Calculated properties

Formula; Space group; System; experiment; Functional; Remark; Volume [Å³/atom]
Ti3CN2; P-3m1, no. 164; -0.8% biaxial strain in the (0001) plane; -; MACE-MPA-0 (machine-learned potential); -; 9.6
K3ClBr2; P-6m2, no. 187; P-6m2 order with 38% unlike pairs; -; PET-OMAD-S (machine-learned potential); -; 33.6
NbP; I4_1md, no. 109; -; -; PET-OMat-S (machine-learned potential); -; 16.2
W2SeTe3; P3m1, no. 156; -; -; LDA; -; 22.9
HfGe3O8; Cmmm, no. 65; -; -; PET-OMat-S (machine-learned potential); -; 10.5
RuNiSi4; R-3m, no. 166; -; -; MACE-MPA-0 (machine-learned potential); -; 14.4
PbSbO3; Fm-3m, no. 225; -; -; MACE-MPA-0 (machine-learned potential); doubtful; 15.1
Na2PtH4; I4/mmm, no. 139; -; volume = 13.49 Å³/atom (diffraction); r2SCAN+rVV10; -; 12.4
Eu2SrWO6; I4/m; -; -; PBE+U; -; 15.3
rock-salt SiC; Fm-3m, no. 225; -; SiC (24-layer polytype, R3m): volume = 10.37 Å³/atom (diffraction); GGA-PBEsol; -; 8.2
K2LiMnF6; Fm-3m, no. 225; -; -; MACE-MPA-0 (machine-learned potential); -; 13.9
Zn2SSe; P3m1; +1% uniaxial strain along [11-20]; -; GGA-PBE; -; 22.0
1T-HfS2; P-3m1, no. 164; +2% uniaxial strain along [1-100]; -; MACE-MPA-0+D3(BJ) (machine-learned potential); -; 21.8
CSi5; P31m, no. 157; -; -; PET-OMat-S (machine-learned potential); -; 16.5
Na2YMnF7; Imma, no. 74; -; -; PBE+U; -; 15.6
cubic Laves phase TiCo2; -; -1.5% uniaxial strain along [001]; unstrained TiCo2 (Fd-3m): volume = 12.55 Å³/atom (diffraction); GGA-PBE; -; 12.1